Compound; Symmetry; System; experimental value; Method; Remark; Volume [Å³/atom]
IrRu2HfO8; Pmmm, orthorhombic; -; -; SevenNet-0 (machine-learned potential); -; 11.4
chalcopyrite GaAgSe2; I-42d, tetragonal; +3% equibiaxial strain in (001); unstrained GaAgSe2 (I-42d): volume 24.26 Å³/atom (diffraction); GGA-PBEsol; -; 24.8
GaInTe2; P4/mmm, tetragonal; -; -; SCAN; -; 27.6
Ni2Fe3; P4/mmm, tetragonal; +1.2% equibiaxial strain in (001); -; EAM (force field); doubtful: it relaxed to a cell whose proportions differ from the given one's by over 8%; 10.6